DFT results

Zn2FeO3 [P21, monoclinic]; r2SCAN+U; max. atomic moment 3.30 μ_B; saturation magnetization 0.00 T; FM stabilisation energy against the most favourable competing order -48 meV per magnetic atom
GdSBr [P21/c]; r2SCAN+D3; max. atomic moment 6.97 μ_B; saturation magnetization 0.00 T; FM stabilisation energy against the most favourable competing order -1 meV per magnetic atom
KCo4Be2As2 [P4/mmm, tetragonal]; r²SCAN; max. atomic moment 1.04 μ_B; saturation magnetization 0.00 T; abs((N_↑ − N_↓)/(N_↑ + N_↓)) at EF 0.0 %; FM stabilisation energy against the most favourable competing order -18 meV per magnetic atom
KBiTc2O6 [R3, rhombohedral]; r2SCAN+rVV10; max. atomic moment 1.53 μ_B; saturation magnetization 0.00 T; FM stabilisation energy against the most favourable competing order -232 meV per magnetic atom
K2CrReO6 [P63mc, hexagonal]; r2SCAN+U; max. atomic moment 2.30 μ_B; saturation magnetization 0.00 T; FM stabilisation energy against the most favourable competing order -28.6 meV per magnetic atom
Co2NbGa [Fm-3m]; GGA-PBE; max. atomic moment 1.04 μ_B; saturation magnetization 0.44 T; abs((N_↑ − N_↓)/(N_↑ + N_↓)) at EF 100 %; FM stabilisation energy against the most favourable competing order 73 meV per magnetic atom; vs expt.: saturation moment per atom 0.3475 μB
Pb4Fe3O8Br [P4/mmm, tetragonal]; r2SCAN+U; max. atomic moment 3.88 μ_B; saturation magnetization 0.00 T; FM stabilisation energy against the most favourable competing order -261 meV per magnetic atom; vs expt.: ordered moment 4.01 μB (for Fe, 10 K, neutron powder diffraction)
Sr2CuPdO4 [P21/m, monoclinic]; r2SCAN+rVV10; max. atomic moment 0.51 μ_B; saturation magnetization 0.00 T; FM stabilisation energy against the most favourable competing order -102 meV per magnetic atom
Cr3VO6 [P-1, triclinic]; r2SCAN+U; max. atomic moment 2.42 μ_B; saturation magnetization 0.00 T; FM stabilisation energy against the most favourable competing order -28 meV per magnetic atom
Li2Ni3RuO8 [R-3, rhombohedral]; r2SCAN+U; max. atomic moment 1.52 μ_B; saturation magnetization 0.33 T; FM stabilisation energy against the most favourable competing order -1.4 meV per magnetic atom
TlWCl5 [C2/m, monoclinic]; r²SCAN; max. atomic moment 1.11 μ_B; saturation magnetization 0.00 T; FM stabilisation energy against the most favourable competing order -70 meV per magnetic atom
Tl3GdO4 [R-3m, rhombohedral]; r²SCAN; max. atomic moment 6.85 μ_B; saturation magnetization 0.00 T; FM stabilisation energy against the most favourable competing order -5 meV per magnetic atom
MnWO5 [P-1]; r2SCAN+rVV10; max. atomic moment 2.36 μ_B; saturation magnetization 0.00 T; FM stabilisation energy against the most favourable competing order -16 meV per magnetic atom
Rb3Na2Ni2F12 [R3m, rhombohedral]; r2SCAN+U; max. atomic moment 2.21 μ_B; saturation magnetization 0.12 T
Zr2CH [P3m1, trigonal]; r²SCAN; max. atomic moment 0.11 μ_B; saturation magnetization 0.14 T; abs((N_↑ − N_↓)/(N_↑ + N_↓)) at EF 66 %; FM stabilisation energy against the most favourable competing order 26 meV per magnetic atom
MnCuGe [F-43m]; r²SCAN; max. atomic moment 3.92 μ_B; saturation magnetization 1.00 T; abs((N_↑ − N_↓)/(N_↑ + N_↓)) at EF 57 %; FM stabilisation energy against the most favourable competing order 132 meV per magnetic atom
EuSiH2 [Pnma]; r²SCAN; max. atomic moment 6.56 μ_B; saturation magnetization 0.00 T; abs((N_↑ − N_↓)/(N_↑ + N_↓)) at EF 0.0 %; FM stabilisation energy against the most favourable competing order -7 meV per magnetic atom
Li2CrCl4 [C2/m, monoclinic]; r2SCAN+rVV10; max. atomic moment 3.41 μ_B; saturation magnetization 0.00 T; FM stabilisation energy against the most favourable competing order -13 meV per magnetic atom
Mg2ScRuO6 [P1, triclinic]; r²SCAN; max. atomic moment 1.55 μ_B; saturation magnetization 0.00 T; FM stabilisation energy against the most favourable competing order -17 meV per magnetic atom
Ti2SnB [P-6m2, hexagonal]; r²SCAN (remark: the magnetic order is undecided); max. atomic moment 0.22 μ_B; saturation magnetization 0.10 T; abs((N_↑ − N_↓)/(N_↑ + N_↓)) at EF 34 %; FM stabilisation energy against the most favourable competing order 3 meV per magnetic atom
SrAgGe [P63/mmc, hexagonal]; r²SCAN; max. atomic moment 0.13 μ_B; saturation magnetization 0.07 T; abs((N_↑ − N_↓)/(N_↑ + N_↓)) at EF 54 %; FM stabilisation energy against the most favourable competing order 13.2 meV per magnetic atom
rhombohedral LaNiO3; r2SCAN+U; max. atomic moment 1.24 μ_B; abs((N_↑ − N_↓)/(N_↑ + N_↓)) at EF 100 %
M'-type GdTaO4; r²SCAN; max. atomic moment 6.87 μ_B; saturation magnetization 0.00 T; FM stabilisation energy against the most favourable competing order -1 meV per magnetic atom; vs expt.: GdTaO4 (C2/c): saturation moment per atom 1.147 μB (powder, saturating magnetisation at 2 K and 9 T)
Cd2Mn5Fe2S10 [P1, triclinic]; r2SCAN+rVV10; max. atomic moment 4.10 μ_B; saturation magnetization 0.00 T; FM stabilisation energy against the most favourable competing order -296 meV per magnetic atom
U3ON2 [C2/m, monoclinic]; r²SCAN; max. atomic moment 1.65 μ_B; FM stabilisation energy against the most favourable competing order -24 meV per magnetic atom
tetragonal MoO2; r2SCAN+U; max. atomic moment 1.24 μ_B; saturation magnetization 0.67 T; abs((N_↑ − N_↓)/(N_↑ + N_↓)) at EF 100 %; FM stabilisation energy against the most favourable competing order 57.9 meV per magnetic atom
La2MnAs2S [Pmmn, orthorhombic]; r²SCAN; max. atomic moment 3.98 μ_B; saturation magnetization 0.00 T; abs((N_↑ − N_↓)/(N_↑ + N_↓)) at EF 0.0 %; FM stabilisation energy against the most favourable competing order -383 meV per magnetic atom
MoBr2Cl [Fddd, orthorhombic]; r2SCAN+U+rVV10; max. atomic moment 2.18 μ_B; saturation magnetization 0.00 T; FM stabilisation energy against the most favourable competing order -5 meV per magnetic atom
TlCuF3 [I4/mcm, tetragonal]; r2SCAN+rVV10; max. atomic moment 0.73 μ_B; saturation magnetization 0.00 T; FM stabilisation energy against the most favourable competing order -58 meV per magnetic atom
Ga2CrMoO6 [R3, rhombohedral]; r²SCAN; max. atomic moment 2.33 μ_B; saturation magnetization 0.00 T; FM stabilisation energy against the most favourable competing order -199 meV per magnetic atom
FeIn2GaO6 [P-6m2, hexagonal]; r2SCAN+U; max. atomic moment 3.83 μ_B; saturation magnetization 0.00 T; FM stabilisation energy against the most favourable competing order -191 meV per magnetic atom
Ba3Ni4C16 [Fmmm, orthorhombic]; r2SCAN+rVV10 (remark: the magnetic order is undecided); max. atomic moment 0.72 μ_B; saturation magnetization 0.06 T; abs((N_↑ − N_↓)/(N_↑ + N_↓)) at EF 32 %